Calculated properties

HISS gives Nb3Co [Fm-3m] a lowest zone-center optical phonon frequency (negative if imaginary) of 193.4 cm⁻¹.
LAK gives TiMg2GeSe6 [No. 146] (remark: doubtful: it includes the strain energy of another functional's geometry) a formation energy from the elements of -0.8 eV per atom.
PBEsol gives CaBaI4 [No. 65] a mean high-frequency relative permittivity of 3.593 and a n_avg (long-wavelength limit, mean over directions) of 1.895.
LDA (VWN) gives TlLaSe2 [No. 166] an electron effective mass m* of 1.14 m₀.
N12 predicts that ScSb [No. 194] has a cell volume per atom of 24 A^3/atom. In the lab, ScSb (Fm-3m) shows a volume of 25.05 Å³/atom (diffraction).
MACE-MPA-0+D3(BJ) (machine-learned potential) predicts that HfS [No. 109] ((001) biaxial strain, ε∥ = -3%, ε⊥ = 0) has an energy difference ΔE with respect to the unstrained lattice of 47.70 meV per atom and an average in-plane normal stress (+ tensile, − compressive) of -16.61 GPa.
PBEsol gives SnSi7 [No. 38] (+0.75% [001] uniaxial strain) a lowest zone-center optical phonon frequency (negative if imaginary) of 55.43 cm⁻¹, a mean κ_lat (T = 300 K) of 38.21 W/(m·K) and an orientation-averaged phonon thermal conductivity at 300 K for isotopically pure material of 41.57 W/(m·K).
r2SCAN gives Al5N2PAs2 [No. 160] (at a pressure of 4 GPa) a cell length a of 3.565 Å, a c of 44.57 Å, a calculated density of 3.490 g cm⁻³, a mean nearest-neighbour distance of 2.104 Å, a shortest Al nearest-neighbour distance of 1.863 Å and a maximum first-shell Al–neighbour separation r_max of 2.387 Å.
rigid-ion Morse (force field) predicts that ZrSi2O6 [P-31m] has a lowest zone-center optical phonon frequency (negative if imaginary) of 191.6 cm⁻¹.
optB88-vdW gives ZrSn2S3Se3 [No. 156] (at a pressure of 2 GPa) a cell volume per atom of 24 A^3/atom.
r2SCAN gives NbVC2 [No. 141] an average DOS within approximately ±0.2 eV of the Fermi level of 0.503 states/eV per atom.
PBEsol gives Ni2Ti2GeSi [No. 160] a cell volume per atom of 14 A^3/atom.
MS-PBEl predicts that LiZrCu4 [F-43m] has an average DOS within approximately ±0.2 eV of the Fermi level of 0.572 states/eV per atom.
optB86b-vdW gives ZrSe5 [Cmcm] a formation energy from the elements of -0.7 eV per atom.
OFR2 gives D022 Pd3Nb [No. 139] a cell volume per atom of 15 A^3/atom. In experiments on it, the volume is 15.01 Å³/atom (diffraction).
PET-OMat-S (machine-learned potential) predicts that AgTlGeSe4 [I-4] has a bulk modulus B of 26 GPa.
PET-OMAD-S (machine-learned potential) gives Ga2ZrHf [No. 38] a cell volume per atom of 18 A^3/atom.
PBEsol gives SnIn3Ba2 [No. 8] (remark: doubtful: this method may have relaxed the cell to another structure than the given one) an e-ph coupling constant of 0.662 and an electron mean free path λ (300 K) of 3.376 nm.
r2SCAN gives Ga4AsSb3 [No. 160] (remark: without LO-TO splitting) a highest-frequency Γ mode without LO–TO splitting of 251 cm⁻¹.
r2SCAN gives ZnPdMgSr [No. 160] an ab-plane electron-phonon resistivity at 300 K of 12.89 μΩ·cm, a phonon-induced electrical resistivity in the c direction at 300 K of 36.82 μΩ·cm, an e-ph coupling constant of 0.413 and an electron mean free path λ (300 K) of 8.462 nm.
HSE06 gives Cd5MgTe6 [No. 21] (+4.5% shear deformation between [010] and [001]) a lowest zone-center optical phonon frequency (negative if imaginary) of 37.68 cm⁻¹.
PBEsol gives Zn4SbPN6 [Cm] an electron effective mass m* of 0.20 m₀.
r2SCAN gives Hf2MgO5 [No. 63] a formation energy from the elements of -3.6 eV per atom.
HSE06 gives Li2CsSb [No. 59] a theoretical minimum vertical band gap of 1.532 eV.